Computed values

ScTi6Sn6 (P6/mmm)
functional: DFT (PBEsol)
density of electronic states g(E) within roughly 0.4 eV on either side of the Fermi level: 0.996 states/eV per atom

MgZn3S4 (P-43m), (111) biaxial strain, ε = -1%
functional: HSE06@PBE
computed minimum direct energy gap: 3.389 eV
experiment: Zn0.75Mg0.25S (alloy, P63mc): band gap 3.95 eV (film, 300 K, optical transmission)